Calculated properties

| Formula | Symmetry | Case | Theory | Remark | Result | experiment |
|---|---|---|---|---|---|---|
| YIn6P7S28 | I-4 | - | DFT (r2SCAN) | - | energy of formation -0.6 eV/atom | - |
| lithium calcium silicate | Cm | - | DFT (r2SCAN) | without LO-TO splitting | top optical phonon 947 cm-1 | - |
| Bi2GeTe4 | R-3m | - | r2SCAN+rVV10 | - | frequency of ²⁰⁹Bi's highest NQR line 3.69 MHz | - |
| LiScB2C2 | P-6m2 | - | phonons alone in r2SCAN, at 300 K | - | mean free path of electrons at 300 K in r2SCAN 15.3 nm | - |
| ordered GeTe0.8Se0.2 | R3m | temperature: 300, doping: 20 | scattering in proportion to the density of states in r2SCAN with spin-orbit coupling | - | Seebeck coefficient with 10²⁰ electrons per cm³ at 300 K, with scattering in proportion to the density of states -51 μV/K; Seebeck coefficient with 10²⁰ holes per cm³ at 300 K, with scattering in proportion to the density of states 79 μV/K | - |
| TiRh7 | Fm-3m | - | DFT-PBEsol | - | density 11.72 g/cm³; states at Fermi level 0.81 per eV per atom | - |
| CsCuF4 | I4/mcm | - | r2SCAN+rVV10 | - | volume 16 Å³/atom | - |
| LiCo2Ge | Fm-3m | compare: mixture | RPBE | - | volume in RPBE 11.29 Å³ per atom; formation energy in RPBE -0.162 eV per atom | volume = 11.41 Å³/atom (diffraction) |
| TbTl | Pm-3m | - | DFT (r2SCAN) | - | volume 27 Å³/atom | volume = 26.58 Å³/atom (diffraction) |
| TiNiB | Cmcm | - | PBEsol, harmonic | - | lowest optical phonon at Γ (negative if imaginary) by PBEsol 193 cm⁻¹; highest phonon at Γ without the LO shift by PBEsol 851 cm⁻¹; lowest phonon among the waves that double the cell (negative if imaginary) by PBEsol 78 cm⁻¹; most imaginary phonon (negative, or 0 if there is none) by PBEsol 0 cm⁻¹; top of the phonon spectrum by PBEsol 863 cm⁻¹; mean phonon frequency by PBEsol 356 cm⁻¹ | - |
| Ca3GeO | C222_1 | - | hybrid DFT (HSE06) | - | net moment 0.0 μB/atom | - |
| Ca2RhH5 | P4/mmm | - | DFT (r2SCAN) | - | energy of formation -0.6 eV/atom | - |
| lead hafnate | R3m | - | DFT (r2SCAN) | - | density 10.09 g/cm³; energy above competing phases 14 meV/atom | - |
| LiTaWO6 | P-421m | - | DFT (r2SCAN) | - | density 7.65 g/cm³; energy above competing phases -6 meV/atom; cohesive energy 6.51 eV/atom | - |
| Ca2Pd3 | Immm | - | phonons alone in r2SCAN, at 300 K | - | mean free path of electrons at 300 K in r2SCAN 22.3 nm | - |
| magnesium sulfide | P6_3/mmc | - | r2SCAN+rVV10, averaged at 300 K | - | mean hole mass 0.59 mₑ | - |
| ordered Na0.5Li0.5BeF3 | I-42d | - | r2SCAN+rVV10 | - | net moment 0.0 μB/atom | - |
| KAu(SH)2 | C2 | - | r2SCAN+rVV10 | - | density 3.84 g/cm³; energy above competing phases 19 meV/atom; cohesive energy 3.10 eV/atom | - |
| Pb2BrF3 | C2/m | - | DFT (r2SCAN) | with a line 89% as strong at 280 cm⁻¹ | strongest Raman line between 120 and 400 cm⁻¹ 147 cm⁻¹ | - |
| ScSbO3 | Pnma | - | DFT (r2SCAN) | - | density 5.55 g/cm³; energy above competing phases 154 meV/atom; cohesive energy 5.50 eV/atom | - |
| Li2AgIn | F-43m | - | linear response in PBEsol | - | electron-phonon coupling λ 0.38 | - |
| Y4Ir4B7 | P1 | - | DFT (r2SCAN) | - | density 9.99 g/cm³; energy above competing phases 69 meV/atom; cohesive energy 6.63 eV/atom; states at Fermi level 0.29 per eV per atom | - |
| BaMgH2F2 | Cmc2_1 | - | r2SCAN+rVV10 | - | density 4.17 g/cm³; energy above competing phases 27 meV/atom; cohesive energy 4.03 eV/atom | - |
| Hg3PoBr4 | P1 | - | r2SCAN+rVV10 | - | volume 34 Å³/atom | - |
| Pb2SnBr6 | I4/mmm | - | r2SCAN+rVV10 | without LO-TO splitting | top optical phonon 140 cm-1 | - |
| cadmium polonide | P4_2/mnm | - | DFT (r2SCAN) | - | volume 41 Å³/atom | CdPo (F-43m): volume = 37.01 Å³/atom (diffraction) |
| Rb6Cd8O11 | C2/c | - | hybrid DFT (HSE06) | - | calculated least direct gap 2.11 eV | - |
| scheelite-type lead molybdate | - | - | DFT (r2SCAN) | - | volume 15 Å³/atom | volume = 14.88 Å³/atom (diffraction) |
| CdSbAsO6 | P312 | - | a calculation of effective masses (r2SCAN on HSE06's structure, without spin-orbit coupling) | - | mean hole mass 4.73 mₑ; density-of-states mass of the electrons 0.28 mₑ; electron mass in the lightest direction 0.26 mₑ; electron mass in the heaviest direction 0.32 mₑ; electrons' distance to the next band at their edge 3.76 eV; density-of-states mass of the holes 8.67 mₑ | - |
| VMoO5(OH) | Cm | - | DFT (r2SCAN) | - | volume 13 Å³/atom | - |
| Sc3Be2Si2As | R-3m | - | DFT (r2SCAN) | - | resistivity at 300 K of a square wire 8 nm wide in r2SCAN 30.2 μΩ cm | - |
| Cs3LiAg2Te3 | P3m1 | - | a fit to the RPA's screening (on r2SCAN's bands) | - | inverse range of the screening 1.12 Å⁻¹ | - |